{"formula": "BaHBr", "sg": "P4/nmm", "case": "with the lattice vectors of BaFBr", "xc": "PBE", "static relative permittivity": 10.2}
{"formula": "CO2", "sg": "P6222", "xc": "MS2", "ΔE relative to P6422 [meV per atom]": 0.00}
{"formula": "GeSb4S4", "sg": "P-3m1", "xc": "LDA", "formation energy per atom [eV atom⁻¹]": -0.23}
{"formula": "Ti5SiN8", "sg": "F-43m", "xc": "PBEsol", "hole conductivity effective mass (directional harmonic mean) [mₑ]": 0.585}
{"formula": "aluminum germanide (Al3Ge2)", "sg": "P4/mbm", "xc": "PBE", "remark": "doubtful: it relaxed to a cell whose proportions differ from the given one's by over 8%", "formation energy per atom [eV atom⁻¹]": 0.17}
{"formula": "intermetallic Al2Cu", "sg": "P-3m1", "case": "-1.2% isotropic strain within the (0001) plane", "xc": "PBE", "strain perpendicular to the (0001) plane [%]": 0.604}
{"formula": "zirconium platinum sulfide (Zr3PtS8)", "sg": "R-3m", "xc": "HSE06@PBE", "calculated Eg [eV]": 1.22}
{"formula": "aluminum nitride (AlN)", "sg": "P-6m2", "xc": "PBE", "cell volume per atom [Å3/atom]": 9.0, "measured": "AlN (P63mc): volume = 10.43 Å³/atom (diffraction)"}
{"formula": "cubic TiAl3", "xc": "EAM (force field)", "bulk modulus B [GPa]": 50, "measured": "TiAl3 (tI8, I4/mmm): bulk modulus = 105.6 GPa (polycrystal, average of single-crystal constants)"}
{"formula": "barium bismuth tantalum oxide (Ba2BiTaO6)", "sg": "P4/mmm", "xc": "revPBE", "density of states within about 0.2 eV of the Fermi energy [states/eV per atom]": 0.104}
{"formula": "hafnium titanium oxide (HfTi3O8)", "sg": "C222", "xc": "GW (G0W0 from PBEsol)", "calculated smallest direct gap [eV]": 3.879}
{"formula": "lead zinc telluride (PbZn4Te5)", "sg": "R3m", "xc": "r2SCAN+rVV10+SOC", "cell volume per atom [Å3/atom]": 31.0}